DFT results

When Sr$_{2}$BN$_{2}$F (Pnma) is calculated with PBEsol ΔSCF, scaled to measurement, the lowest Ce³⁺ 4f–5d absorption energy is 2.96 eV and the E$_{em}$(Ce³⁺, 5d → 4f) is 2.45 eV.
We ran PBEsol ΔSCF, scaled to measurement on Ca$_{2}$(BF$_{4}$)F$_{3}$ (C2/m) and found that its lowest Ce³⁺ 4f–5d absorption energy is 4.15 eV and its E$_{em}$(Ce³⁺, 5d → 4f) is 3.93 eV.
We ran PBEsol ΔSCF, scaled to measurement on LuYF$_{6}$ (P$\bar{6}$) and found that its lowest Ce³⁺ 4f–5d absorption energy is 5.27 eV and its E$_{em}$(Ce³⁺, 5d → 4f) is 4.60 eV.
When Ca(PF$_{6}$)Cl (P$\bar{1}$) is calculated with PBEsol ΔSCF, scaled to measurement, the lowest Ce³⁺ 4f–5d absorption energy is 4.22 eV and the E$_{em}$(Ce³⁺, 5d → 4f) is 4.08 eV.